First-principles data

PtRuNiU [Pmmm] / r²SCAN / volume 15.5 Å³/atom
SnO2 [I4/m] / r²SCAN / volume 15.1 Å³/atom; vs experiment: SnO2 (P42/mnm): volume = 11.92 Å³/atom (diffraction)
C26H22N4O6 [P-1] / r2SCAN+rVV10 / volume 9.0 Å³/atom
La3Pd3Cu [C2/m] / r²SCAN / volume 24.0 Å³/atom